Computed values

Crystal  Symmetry  System  expt.  Functional  Remark  Result
H2NiO2  P-3m1  at 0.5 GPa  -  rSCAN  -  net magnetic moment 0.40 μB/atom
PdCo2Fe  P4mm  ε_biax = +1.2% in the (110) plane  -  PW91  -  density of states within about 0.2 eV of the Fermi level 0.849 states/eV per atom; mean Fermi velocity 3.408 10⁵ m/s; spin polarisation near the Fermi level -63.27 %; largest spin moment on one atom 2.855 μB
In8P5Sb3  Pm  -  -  PBE  -  volume 30.0 Å³/atom
PtK2H4  I4/mmm  -2.4% strain along the [100] axis, no transverse cell relaxation  -  PBEsol  -  mean distance to the nearest neighbour 1.974 Å; shortest distance from K to its first shell of neighbours 2.781 Å; longest distance from K to its first shell of neighbours 2.794 Å
Cu2HfSc  P4/mmm  +1% strain along the [100] axis, no transverse cell relaxation  -  MACE-MPA-0 (machine-learned potential)  -  energy relative to the unstrained cell 0.722 meV/atom; uniaxial stress, positive in tension 1.339 GPa
B2 AlSc  -  ε_biax = -1.2% in the (001) plane  -  PBE  doubtful: differences from other cells or methods may come from unequal k-meshes, smearings or other settings  lowest optical phonon at the zone centre (negative if imaginary) 279.4 cm⁻¹
WSnO5  I4mm  -  -  r²SCAN  -  theoretical smallest direct gap 2.576 eV
Al2CuCo  P4/mmm  -  -  PBEsol  doubtful  lattice constant a 2.855 Å
Ag  Fm-3m  -  bulk modulus = 101 GPa (fcc, 298 K)  PBE  -  bulk modulus 93 GPa
L12 NiFe3  -  -  -  r²SCAN  -  density of states within about 0.2 eV of the Fermi level 0.978 states/eV per atom; spin polarisation near the Fermi level -74.12 %; largest spin moment on one atom 2.903 μB
hcp copper  P6_3/mmc  +2% axial strain in the [11-20] direction  -  GFN1-xTB (tight binding)  -  lowest optical phonon at the zone centre (negative if imaginary) 64.91 cm⁻¹
WMoTa2Si8  C222  -  -  TPSS  -  density of states within about 0.4 eV of the Fermi level 0.369 states/eV per atom
Ag2Sc  I4/mmm  -  -  WC  -  density of states within about 0.2 eV of the Fermi level 0.401 states/eV per atom; mean Fermi velocity 5.176 10⁵ m/s
zinc-blende GaN  F-43m  at 3 GPa  GaN (F-43m) at ambient pressure: highest zone-centre phonon = 552 cm⁻¹  PET-OMat-S (machine-learned potential)  without LO-TO splitting  highest zone-center phonon frequency 526 cm-1
ReTe2  R3m  -  -  PBE  doubtful: it includes the strain energy of another functional's geometry  formation energy 0.27 eV/atom
InNaBr4  P3m1  -  -  r²SCAN+D4  without LO-TO splitting  highest zone-center phonon frequency 183 cm-1
GeSi2C3  P3m1  -  -  MACE-MPA-0 (machine-learned potential)  -  shear modulus (Hill average) 139.2 GPa; Young's modulus (Hill average) 337.1 GPa; elastic constant C11 415.8 GPa; elastic constant C12 104.5 GPa; elastic constant C13 62.92 GPa; elastic constant C33 455.6 GPa
FeAl3Co4  P4/mmm  (100)-plane biaxial strain: +3%, cell clamped out of plane  -  rev-vdW-DF2  -  density of states within about 0.2 eV of the Fermi level 0.398 states/eV per atom; spin polarisation near the Fermi level 43.19 %; largest spin moment on one atom 2.816 μB
NiCo2Ge6  P-3m1  -  -  SevenNet-0 (machine-learned potential)  -  shear modulus (Hill average) 16.85 GPa; Young's modulus (Hill average) 48.13 GPa; elastic constant C11 136.6 GPa; elastic constant C12 101.4 GPa; elastic constant C13 97.78 GPa; elastic constant C33 140.2 GPa
Au2WS4  P-42m  -  -  rev-vdW-DF2  -  theoretical band gap 0.71 eV
AlCuCoTi  Pmmm  same cell size and shape as TiCoPtAl  -  PBEsol  -  density of states within about 0.2 eV of the Fermi level 0.904 states/eV per atom; mean Fermi velocity 2.943 10⁵ m/s; largest spin moment on one atom 0.000 μB
Sn7Mn2Ca6  C2/m  -  -  PBE  -  formation energy -0.47 eV/atom
PbSi5C6  P31m  -  -  PET-OMat-S (machine-learned potential)  -  lowest optical phonon at the zone centre (negative if imaginary) 163.3 cm⁻¹
MnCdTe2  P-4m2  -  -  MACE-MPA-0 (machine-learned potential)  -  volume 34.8 Å³/atom